Calculated properties

DFT (PBEsol) predicts that Pt<sub>2</sub>SSe<sub>2</sub>Te (No. 8) has a unit-cell parameter a of 11.84 Å, a unit-cell parameter b of 3.780 Å, a unit-cell parameter c of 6.544 Å, a mass per unit volume of 9.518 g/cm^3, an average nearest-neighbor distance of 2.491 Å and an interaxial angle β in the conventional cell of 122.6 °.

Experiment gives the (110) surface of GaAs (F-43m) an ionisation energy of 5.47 eV ((110) face). DFT (PBE) gives the (110) surface of zinc-blende GaAs (F-43m) (16.3 Å film) an IP of 4.88 eV.

DFT (PBEsol) predicts that a neutral As vacancy (site 1 of 2) in Ga<sub>5</sub>P<sub>3</sub>As<sub>2</sub> (No. 8) (calculated in a cell of 30 atoms) (remark: doubtful) has a total spin moment m<sub>s</sub> of the cell of 0.107 μ_B and a maximum local spin moment of 0.016 μ_B.

DFT (PBEsol) gives Si<sub>8</sub>C<sub>7</sub>Ge (No. 6) a unit-cell parameter a of 5.530 Å, a unit-cell parameter b of 3.132 Å, a unit-cell parameter c of 10.49 Å and an interaxial angle β in the conventional cell of 90.14 °.

DFT-LDA gives a B-on-Si substitution (site 1 of 2) in Sn<sub>3</sub>GeSi<sub>2</sub>N<sub>8</sub> (No. 6) (1 out of 4) a unit-cell parameter a of 8.096 Å, a unit-cell parameter b of 3.199 Å, a unit-cell parameter c of 8.199 Å, an average nearest-neighbor distance at the 4-coordinate dopant site of 1.780 Å and a change in average atomic volume of 0.389 %.

DFT (PBEsol) predicts that a neutral Cu interstitial defect in Ca<sub>2</sub>Pt<sub>3</sub>O<sub>8</sub> (No. 166) (calculated in a cell of 26 atoms) has a calculated maximum bandgap in the neighbourhood of the Fermi energy of 0.617 eV and a calculated energy of the lowest unoccupied state relative to the highest occupied state of 0.000 eV.

r²SCAN+rVV10 gives the (0001) surface of Mg3Au (P63/mmc) (4.3 Å film) (remark: doubtful: it includes the strain energy of another functional's geometry) a surface energy γ of 1.02 J/m^2.

r²SCAN+rVV10 predicts that the (100) facet of tungsten digermanide (WGe<sub>2</sub>) (No. 139) (6.6-Å-thick slab) (remark: doubtful: it includes the strain energy of another functional's geometry) has a surface energy γ of 2.41 J/m^2.

DFT (PBEsol) gives a neutral In vacancy in AuCu3-type YIn3 (Pm-3m) (32-atom cell, In-rich) (remark: doubtful) a ΔE<sub>f</sub> of 1.11 eV.

r2SCAN meta-GGA predicts that the (11-20) surface of ScTlS2 (P63/mmc) (5.7 Å film) has an IP of 4.60 eV.

DFT-LDA gives a neutral Si vacancy (site 5 of 8) in SnGe3Si8 (P1) (24-atom cell, from the pure elements) (remark: doubtful: it includes the strain energy of another functional's geometry) a ΔE<sub>f</sub> of 1.86 eV.

r2SCAN meta-GGA predicts that Ga<sub>2</sub>AlSb<sub>2</sub>As (No. 8) has a hole effective mass (harmonic mean over directions) of 0.119 mₑ.

DFT-LDA predicts that Mo<sub>2</sub>CoNi(110) (No. 47) (4.3-Å-thick slab) has a DOS within ~0.2 eV of E<sub>F</sub> of 1.263 states/eV per atom.

HSE06@PBE predicts that a sheet of PtP2SnSe6 (C2) (1 layer) has a calculated minimum direct energy gap of 1.596 eV.

PET-MAD-S 1.6 (machine-learned potential) predicts that TaNb (No. 221) has a G<sub>H</sub> of 26.08 GPa, a Hill Young's modulus E<sub>H</sub> of 73.00 GPa and a ΔE<sub>mix</sub> vs. Im-3m Nb and Im-3m Ta of -6.245 meV per atom.

HSE06 hybrid DFT predicts that a neutral Al-on-P antisite in GaAl3PAs3 (Pm) (32-atom cell) has a total spin moment m<sub>s</sub> of the cell of 2 μ_B and a maximum local spin moment of 0.201 μ_B.